First-principles data

Sn2NBr, sheet by DFT-PBE -> formation enthalpy -0.13 eV per atom
Ga-Al-Bi compound Ga₂AlBi₃ in I-4m2 by DFT-PBEsol -> formation enthalpy 0.05 eV per atom
CdAlInO4 in Imma by DFT-PBEsol (remark: doubtful: it includes the strain energy of another functional's geometry) -> formation enthalpy -1.96 eV per atom
W₆MoN₇ (tungsten molybdenum nitride) in P-6m2 by DFT-PBEsol -> formation enthalpy -0.32 eV per atom
cubic caesium tin chloride in Pm-3m by DFT (r2SCAN) -> formation enthalpy -1.61 eV per atom
ZrSnSe4 in C2/m, sheet, 1 layer by PBE+D3(BJ) -> formation enthalpy -0.69 eV per atom
SnBiSbTe₄ in R3m, 2D slab, layer count 1 by rev-vdW-DF2 -> formation enthalpy -0.16 eV per atom
Mo4S7Se in P3m1 by SCAN (remark: doubtful: it includes the strain energy of another functional's geometry) -> formation enthalpy -0.94 eV per atom
HfCoNiSi₂ (hafnium cobalt nickel silicide) in C2/m by DFT (LDA) -> formation enthalpy -0.84 eV per atom
Fe-Co-Ni compound Fe₂CoNi in P4/mmm by DFT-PBE -> formation enthalpy 0.00 eV per atom
ordered Ta₀.₄Nb₀.₆N in Amm2 by PET-MAD-S 1.6 (machine-learned potential) -> formation enthalpy -1.37 eV per atom
3R-molybdenum(IV) telluride by rVV10 -> formation enthalpy -0.17 eV per atom [lab value: MoTe2 (P21/m): formation enthalpy = -84 kJ/mol, or -0.2902 eV/atom (powder, 298.15 K, quoted from O'Hare and Hope)]
LaOBiS2 in P4/nmm, sheet, 1 layer by MACE-MPA-0+D3(BJ) (machine-learned potential) -> formation enthalpy -1.87 eV per atom
Si₆Ge₃CSn₂ in Cm by rSCAN (remark: doubtful: it includes the strain energy of another functional's geometry) -> formation enthalpy 0.28 eV per atom
ordered InSe₀.₇₅S₀.₂₅ in Cm, 2D slab, layer count 1 by PBE+D3(BJ) -> formation enthalpy -0.44 eV per atom
TaSnSe4 in P2/m by DFT (LDA) (remark: doubtful: it includes the strain energy of another functional's geometry) -> formation enthalpy -0.53 eV per atom
Zr₃Ta₃Al₂C₄ (zirconium tantalum aluminum carbide) in P-3m1 by PET-MAD-S 1.6 (machine-learned potential) -> formation enthalpy -0.78 eV per atom
Ir-Cu-Al compound IrCuAl₄ in I422 by DFT-PBEsol -> formation enthalpy -0.43 eV per atom
Ti₂WMoSe₄Te₃S in Pm by SCAN (remark: doubtful: it includes the strain energy of another functional's geometry) -> formation enthalpy -0.64 eV per atom
Ba₂TiSnO₆ (barium titanium tin oxide) in Fm-3m by DFT-PBE -> formation enthalpy -2.62 eV per atom
GeSb₂SeTe₃ in R3m, 2D slab, layer count 1 by r2SCAN+rVV10 (remark: doubtful: it includes the strain energy of another functional's geometry) -> formation enthalpy -0.05 eV per atom
Al₆P₂As₃Sb in Cm by DFT (r2SCAN) -> formation enthalpy -0.58 eV per atom
Sn3S5Se in Cm by PBE+D3(BJ) -> formation enthalpy -0.50 eV per atom
Ti-Co-Ni-Al compound TiCoNi₂Al₂ in Amm2 by DFT-PBEsol -> formation enthalpy -0.48 eV per atom
Pt₂Si₃ (platinum silicide) in P6₃/mmc by DFT-PBE -> formation enthalpy -0.52 eV per atom
Cu3TaSe3S in R3m by PET-OMAD-S+D3(BJ) (machine-learned potential) -> formation enthalpy -0.44 eV per atom
Ni₂P (dinickel phosphide) in P-62m by LAK (remark: doubtful: it includes the strain energy of another functional's geometry) -> formation enthalpy -0.42 eV per atom [lab value: formation enthalpy = -44 kcal/mol (298 K)]
AlBN₂ in Pmc2₁ by DFT-PBE (remark: doubtful: it includes the strain energy of another functional's geometry) -> formation enthalpy -1.05 eV per atom
low-temperature Ni₃Sn₂ by PW91 (remark: doubtful: it includes the strain energy of another functional's geometry) -> formation enthalpy -0.18 eV per atom [lab value: Ni3Sn2 (γ): formation enthalpy = -192.3 kJ/mol]
GeCrTe₃ in R-3, 2D slab, layer count 1 by PET-OMat-S+D3(BJ) (machine-learned potential) -> formation enthalpy -0.08 eV per atom
Nb₃VN₄ (niobium vanadium nitride) in P-6m2 by SevenNet-l3i5 (machine-learned potential) -> formation enthalpy -0.98 eV per atom
IrSbS in Pmn2₁ by PW91 (remark: doubtful: it includes the strain energy of another functional's geometry) -> formation enthalpy -0.42 eV per atom